Simulation summary

## Ge₃SiO₈ (P2, monoclinic), under biaxial strain of -0.75% in the (100) plane
PET-OMAD-S (machine-learned potential) results
average volume per atom: 9 Å^3/atom

## LaScHf₂O₇ (C2, monoclinic), +0.8% axial strain in the [010] direction
GGA-PBEsol results
average volume per atom: 16 Å^3/atom

## anatase HfO₂ (I4₁/amd, tetragonal)
CHGNet 0.3.0 (machine-learned potential) results
average volume per atom: 14 Å^3/atom
experiment: HfO2 (P21/c): volume = 11.53 Å³/atom (diffraction)

## W7Mo (C2/m)
r²SCAN results
average volume per atom: 16 Å^3/atom

## TaNbMo₄P₆ (Cm, monoclinic)
r²SCAN results
average volume per atom: 15 Å^3/atom

## BaCa2Ti3O9 (Cmmm), at 1.5 GPa
GGA-PBE results
average volume per atom: 12 Å^3/atom

## B₆P (R-3m, rhombohedral), 3 GPa
PET-OMat-S (machine-learned potential) results
average volume per atom: 9 Å^3/atom

## Cs₂YAsSe (P-6m2, hexagonal)
GGA-PBEsol results
average volume per atom: 43 Å^3/atom

## HfS₂ (Pca2₁, orthorhombic)
PET-OMat-S (machine-learned potential) results
average volume per atom: 20 Å^3/atom

## Ca₂PbO₄ (Pbam, orthorhombic)
GGA-PBEsol results
average volume per atom: 14 Å^3/atom
experiment: volume = 13.73 Å³/atom (diffraction)

## CdAl2O4 (Pnma)
MACE-MPA-0 (machine-learned potential) results
average volume per atom: 11 Å^3/atom

## NbP (I41md)
CHGNet 0.3.0 (machine-learned potential) results
average volume per atom: 16 Å^3/atom